DFT results

With LDA+SOC, we obtain for NiAs-type niobium(II) sulfide an electronic DOS in a window of about ±0.2 eV centered on the Fermi energy of 0.659 states/eV per atom.
Calculations on hafnium(IV) oxide [Pa-3, cubic] with MVS yield a median photon energy of the optical transitions of 9.824 eV.
Calculations on Cs2KMoBr6 [Fm-3m, cubic] with HSE06 yield a calculated density of 3.845 g/cm³, a mean nearest-neighbour (NN) spacing of 2.949 Å, a lattice parameter along the a axis of 11.50 Å and an average first-shell bond length around the Br site of 2.598 Å.
With WC, we obtain for NpPd2Si2 [I4/mmm, tetragonal] an electronic DOS in a window of about ±0.4 eV centered on the Fermi energy of 1.601 states/eV per atom and a maximum spin magnetic moment on a single atom of 3.430 Bohr magnetons.
Calculations on ZrNi6Zn [P-6m2, hexagonal] with PBEsol yield an enthalpy of formation of -0.24 eV/atom.
Calculations on HfCrPt6 [P4/mmm, tetragonal] with PBEsol yield a magnetic moment per atom of 0.36 μB per atom.
Calculations on Ni8SbP2 [C2/m, monoclinic] with r²SCAN yield a mean Ni-site bond distance (CN = 2) of 2.206 Å.
With SevenNet-l3i5 (machine-learned potential), we obtain for CaAgAs [P-6m2, hexagonal] a B0 of 48 GPa.
Calculations on CdCoF5 [Immm, orthorhombic] (ferromagnetic) with SCAN yield a magnetic moment per atom of 0.57 μB per atom.
Calculations on Hf2ZrPd4Ge2Si2 [Immm, orthorhombic] (cell parameters taken from Hf2ZrNi4Ge2Si2) with r²SCAN yield an electronic DOS in a window of about ±0.4 eV centered on the Fermi energy of 0.235 states/eV per atom, a polycrystalline shear modulus in the Voigt-Reuss-Hill approximation of 128.8 GPa, a VRH Young's modulus of 338.4 GPa, a VRH Poisson's ratio of 0.313, a longitudinal sound speed in the polycrystalline material of 6.466 km/s and a transverse elastic wave velocity in the polycrystal of 3.370 km/s.
With PBEsol, we obtain for SrPtAg4 [P-6m2, hexagonal] a volume per atom of 20.1 Å³ per atom.
Calculations on uranous-uranic oxide [P-31m, trigonal] with BEEF-vdW yield a maximum spin magnetic moment on a single atom of 1.060 Bohr magnetons.
With PBEsol, we obtain for Co5O8 [F-43m] an enthalpy of formation of -1.05 eV/atom.
With PBEsol, we obtain for ScAg2InS4 [P2/m, monoclinic] a B0 of 50 GPa.
With optB88-vdW, we obtain for Cu7Ru [Fm-3m] (remark: doubtful: it includes the strain energy of another functional's geometry) an enthalpy of formation of 0.16 eV/atom.
With PET-OMat-S (machine-learned potential), we obtain for Ag2CdSnSe2Te2 [Ama2] a volume per atom of 32.2 Å³ per atom.
With LDA, we obtain for diarsenic triselenide [P-3m1, trigonal] an enthalpy of formation of -0.12 eV/atom. As measured, As2Se3 (P21/c) has a formation enthalpy of -86.11 kJ/mol, or -0.1785 eV/atom (powder, 298.15 K, fluorine combustion calorimetry).
With r²SCAN, we obtain for Ta3Nb2Fe [Cmmm] (spins alternating (001) planes) an electronic DOS in a window of about ±0.4 eV centered on the Fermi energy of 1.059 states/eV per atom, a maximum spin magnetic moment on a single atom of 1.858 Bohr magnetons and a total energy with respect to the ferromagnetically initialised solution of 63.01 meV per Fe atom.
With PET-OMAD-S (machine-learned potential), we obtain for Al7N2P3As2 [R3m, rhombohedral] a single-crystal elastic constant C44 of 36.71 GPa, a VRH Poisson's ratio of 0.322, an empirically predicted hardness HV of 5.555 GPa, a longitudinal sound speed in the polycrystalline material of 6.801 km/s, a transverse elastic wave velocity in the polycrystal of 3.484 km/s and a θD^el of 443.4 K.
With r²SCAN, we obtain for Ru21B6Sn2 [Fm-3m, cubic] (cell parameters taken from Co21B6Sn2) an electronic DOS in a window of about ±0.4 eV centered on the Fermi energy of 0.708 states/eV per atom.
With PBEsol+DMFT, we obtain for Ti8GaN4 [I4/m, tetragonal] a calculated energy gap of 0.00 eV.
With LAK, we obtain for NbCo2Ag [Fm-3m, cubic] a reflectance at 589 nm of 55.71 %, a n(589 nm) of 4.196, a 589 nm extinction coefficient of 3.301, a n(193 nm) of 1.072 and a 193 nm extinction coefficient of 1.821.
With Stillinger-Weber (force field), we obtain for CdHg2Zn2Se5 [R3m, rhombohedral] (cell parameters taken from CdHg2Zn2S5) a single-crystal elastic constant C44 of 27.19 GPa, a VRH Poisson's ratio of 0.365, a longitudinal sound speed in the polycrystalline material of 3.977 km/s, a transverse elastic wave velocity in the polycrystal of 1.832 km/s and a θD^el of 216.7 K.
With vdW-DF2, we obtain for Sc5Ru4Ga [P4/mmm, tetragonal] an enthalpy of formation of -0.67 eV/atom.
With PET-OMat-S (machine-learned potential), we obtain for GaAl4N2P3 [R3m, rhombohedral] a B0 of 97 GPa.
With PBEsol+DMFT, we obtain for Fe2GaC [P-6m2] (-1% biaxial strain in the (10-10) plane) a largest screened d-shell local moment in the paramagnetic phase of 0.684 Bohr magnetons, a largest instantaneous d-electron local moment of 1.824 Bohr magnetons and a quasiparticle mass enhancement of 1.981.
Calculations on BaIrPbO6 [P312, trigonal] with LDA yield a magnetic moment per atom of 0.00 μB per atom.
With PBEsol, we obtain for Cr5W4 [P-3m1, trigonal] an electronic DOS in a window of about ±0.2 eV centered on the Fermi energy of 0.647 states/eV per atom.
Calculations on Pd2Pt6In [Imm2, orthorhombic] (+1.5% equibiaxial strain in (100)) with SevenNet-l3i5 (machine-learned potential) yield an E(ε) − E(0) of 3.318 meV/atom and a half-trace of the in-plane stress tensor (compression negative) of 2.120 GPa.
Calculations on FePd3Cu [Cmcm, orthorhombic] with EAM (force field) yield a polycrystalline shear modulus in the Voigt-Reuss-Hill approximation of 48.75 GPa, a VRH Young's modulus of 133.4 GPa, a VRH Poisson's ratio of 0.368, a longitudinal sound speed in the polycrystalline material of 4.687 km/s, a transverse elastic wave velocity in the polycrystal of 2.139 km/s and a θD^el of 300.2 K.
Calculations on Mg2CrTaN4 [P2/m, monoclinic] (+1.5% axial strain in the [100] direction) with HSE06 yield a lattice parameter along the a axis of 5.276 Å, a unit cell dimension b of 3.040 Å, a lattice parameter c of 5.306 Å, a calculated density of 6.973 g/cm³, a mean nearest-neighbour (NN) spacing of 2.124 Å and a shortest center-to-vertex distance in the Mg coordination polyhedron of 2.197 Å.
With PET-OMat-S+D3(BJ) (machine-learned potential), we obtain for AlBrI2 [P-1, triclinic] (P = 4 GPa) a volume per atom of 30.3 Å³ per atom.